## SrAl$_2$TiO$_6$ (I$\bar{4}$2m)
RPBE results
E$_{form}$: -2.60 eV atom⁻¹

## YScAlN$_3$ (Imm2), at 12 gigapascals
PBEsol results
computed direct band gap: 0.837 eV

## CaCdAsBr (Pmm2), at 2 gigapascals
PET-OMAD-S (machine-learned potential) results
remark: without LO-TO splitting
ω$_{max}$(Γ): 217 cm-1

## Al$_2$AsSb (P3m1)
GW (G0W0@LDA) results
computed energy gap: 0.67 eV

## hexagonal La$_2$O$_3$, biaxial ε$_∥$ = +0.5%, (0001) plane
PBE+D3(BJ) results
mean atomic volume: 16.5 Å^3/atom
experiment: unstrained La2O3 (Ia-3): volume = 18.62 Å³/atom (diffraction)

## CaMgAsI (Pmm2)
r²SCAN results
remark: doubtful
direction-averaged hole mass m$_h$ (harmonic mean): 1.855 m_e

## cubic SrF$_2$, biaxial ε$_∥$ = +1.6%, (110) plane
GW (G0W0@PBE) results
computed direct band gap: 10.18 eV

## Ge3Si3N8 (P-6), +0.5% biaxial strain in the (0001) plane
HSE06@PBE results
computed direct band gap: 4.391 eV

## h-ScN (P63/mmc), -2% uniaxial strain along [0001]
PET-MAD-S 1.6 (machine-learned potential) results
ΔE vs. the undeformed cell: 6.111 meV/atom
axial stress under uniaxial loading (tensile positive): -7.576 GPa

## YAlO$_3$ (R$\bar{3}$c), +3.38% [0001]/[1$\bar{1}$00] shear strain
PBEsol results
remark: doubtful
ε(0): 52.2
experiment: unstrained YAlO3 (Pnma): static permittivity = 16 (300 K, at 10 GHz)

## W$_2$MoGeSi$_5$ (Cm)
LDA results
D(E) averaged from about 0.2 eV below to about 0.2 eV above E$_F$: 0.099 states/eV per atom

## ε-Cu$_3$Sn (Pmmn), biaxial ε$_∥$ = -1.2%, (001) plane
SevenNet-l3i5 (machine-learned potential) results
mean atomic volume: 14.3 Å^3/atom
experiment: unstrained Cu3Sn (Pmmn): volume = 14.05 Å³/atom (diffraction)

## Ba$_3$HfPb$_2$O$_9$ (P4/mmm)
MACE-MPA-0 (machine-learned potential) results
shear modulus (VRH average): 65.31 GPa
Young's modulus (Voigt–Reuss–Hill average): 165.3 GPa
c$_{11}$: 221.2 GPa
c$_{12}$: 66.11 GPa
c$_{13}$: 65.63 GPa
c$_{33}$: 222.5 GPa

## PbGeSi10 (Cm)
GFN1-xTB (tight binding) results
mean atomic volume: 23.6 Å^3/atom

## Fe$_4$Co$_3$ (R3)
SevenNet-l3i5 (machine-learned potential) results
bulk modulus B: 260 GPa

## SnSiC$_2$ (P$\bar{4}$m2), biaxial ε$_∥$ = +0.5%, (100) plane
PBEsol results
length of lattice vector c: 4.742 Å
mass density: 5.461 g/cc
average nearest-neighbor distance: 1.986 Å
smallest first-neighbour distance of silicon: 1.930 Å
maximum first-shell Si–neighbour separation r$_{max}$: 1.936 Å
strain along the (100) plane normal: -0.196 %

## TiSiO$_4$ (Cmmm)
PBE0 results
computed energy gap: 3.41 eV

## ZrTa$_3$AlC$_5$ (R3m)
MACE-MPA-0 (machine-learned potential) results
mean atomic volume: 11.3 Å^3/atom

## HfZrC2 (R-3m), at 5 GPa
PBE results
mean atomic volume: 12.5 Å^3/atom

## Ba2Sb (I4/mmm)
PBE results
D(E) averaged from about 0.2 eV below to about 0.2 eV above E$_F$: 0.664 states/eV per atom

## AgCu$_3$O$_2$ (R$\bar{3}$m)
GW (G0W0@PBE) results
computed energy gap: 1.39 eV

## In$_3$BAs$_4$ (Pm)
PBE results
smallest first-neighbour distance of boron: 2.102 Å
maximum first-shell B–neighbour separation r$_{max}$: 2.371 Å

## Ru$_7$Rh (Amm2)
SCAN results
D(E) averaged from about 0.2 eV below to about 0.2 eV above E$_F$: 0.781 states/eV per atom

## rutile-type TeO$_2$
MS2 results
D(E) averaged from about 0.2 eV below to about 0.2 eV above E$_F$: 0.058 states/eV per atom

## Sn$_5$ZnO$_6$ (Pm)
HSE06@PBE results
computed direct band gap: 2.293 eV

## wurtzite-derived ZnSiN$_2$, uniaxially strained by -2% along [001]
PET-MAD-S 1.6 (machine-learned potential) results
mean atomic volume: 10.2 Å^3/atom

## Zr$_6$TiTe$_2$ (P$\bar{6}$2m)
SevenNet-0 (machine-learned potential) results
bulk modulus B: 86 GPa

## MgZnW$_2$O$_8$ (P2), biaxial ε$_∥$ = +3%, (001) plane
r²SCAN results
computed energy gap: 3.43 eV

## AgAsF4 (Cmmm), at 8 GPa
MACE-MPA-0 (machine-learned potential) results
remark: doubtful: it relaxed to a cell whose proportions differ from the given one's by over 8%
mean atomic volume: 14.8 Å^3/atom

## In$_2$SeS (Amm2)
LDA results
computed energy gap: 0.34 eV

## Pb$_2$SeTe (R$\bar{3}$m), biaxial ε$_∥$ = +1%, (0001) plane
r²SCAN results
computed energy gap: 0.84 eV
experiment: unstrained PbSe0.5Te0.5 (alloy, Fm-3m): band gap = 0.3 eV (300 K, optical gap)

## SnSSe (Cm), -2% biaxial strain in the (001) plane
PET-OMat-S+D3(BJ) (machine-learned potential) results
ΔE vs. the undeformed cell: 4.248 meV/atom
average in-plane stress (tensile positive): -1.489 GPa